Calculated properties

[rVV10] CuO (space group No. 62): volume = 10.8 Å³ per atom [observed: CuO (C2/c): volume 10.11 Å³/atom (diffraction)]
[MACE-MPA-0 (machine-learned potential)] MgSc₂HfO₆ (space group No. 148): shear modulus (Hill average) = 68.28 GPa, Young's modulus (Hill average) = 170.0 GPa, elastic constant C11 = 320.7 GPa, elastic constant C12 = 106.3 GPa, elastic constant C13 = 36.64 GPa, elastic constant C33 = 128.2 GPa
[PBEsol] K2HfCl2Br4 (space group C2/m) (remark: doubtful): hole mass (harmonic mean over directions) = 1.448 m_e
[rev-vdW-DF2] Ti₃MoAl₂ (space group No. 164) (remark: doubtful: it includes the strain energy of another functional's geometry): formation energy = -0.38 eV per atom
[TASK] BeZnS2 (space group P-4m2): mean electron effective mass = 0.41 electron masses
[HISS] CsClF₆ (space group No. 166), uniaxial [112̄0] strain of +1%: volume = 19.0 Å³ per atom
[optB88-vdW] Y₂InSn (space group No. 38) (remark: doubtful: it includes the strain energy of another functional's geometry): formation energy = -0.67 eV per atom
[HSE06] Bi₂VSbO₈ (space group No. 82) (remark: doubtful: it includes the strain energy of another functional's geometry): energy of mixing from BiVO4 and BiSbO4 in the I41/a structure = 12.22 meV/atom